{"compound": "RbBaInAs2", "space_group": "C2/m", "method": "HSE06", "average volume per atom [Å3/atom]": 34.5}
{"compound": "ScZnON", "space_group": "P3m1, no. 156", "method": "r2SCAN", "average volume per atom [Å3/atom]": 11.5}
{"compound": "CuNaTe", "space_group": "P63/mmc, no. 194", "method": "r2SCAN+rVV10", "average volume per atom [Å3/atom]": 23.3, "expt.": "CuNaTe (P4/nmm): volume 22.73 Å³/atom (diffraction)"}
{"compound": "KMoO2(AsO4)", "space_group": "Fddd", "method": "r2SCAN", "average volume per atom [Å3/atom]": 16.0, "expt.": "KMoO2(AsO4) (Pnma): volume 13.70 Å³/atom (293 K, diffraction)"}
{"compound": "KB2P2", "space_group": "Pmc21, no. 26", "method": "r2SCAN", "average volume per atom [Å3/atom]": 20.4}
{"compound": "boron nitride", "space_group": "P-6m2, no. 187", "method": "r2SCAN", "average volume per atom [Å3/atom]": 10.2, "expt.": "BN (F-43m): volume 5.91 Å³/atom (diffraction)"}
{"compound": "Bi5Ni3K", "space_group": "P6/mmm, no. 191", "method": "r2SCAN", "average volume per atom [Å3/atom]": 26.9}
{"compound": "Hg2LuNaO4", "space_group": "C2/c, no. 15", "method": "r2SCAN", "average volume per atom [Å3/atom]": 15.8}
{"compound": "IrRu2NbLu2", "space_group": "P4/mmm, no. 123", "method": "PBEsol", "average volume per atom [Å3/atom]": 17.1}
{"compound": "Hf2Zr2C3Cl2", "space_group": "P-3m1", "method": "r2SCAN+rVV10", "average volume per atom [Å3/atom]": 15.6}
{"compound": "Zn2Rb2TeS4", "space_group": "C2/m, no. 12", "method": "r2SCAN+rVV10", "average volume per atom [Å3/atom]": 26.9}
{"compound": "K2Pd3O4", "space_group": "R-3m", "method": "r2SCAN", "average volume per atom [Å3/atom]": 17.9}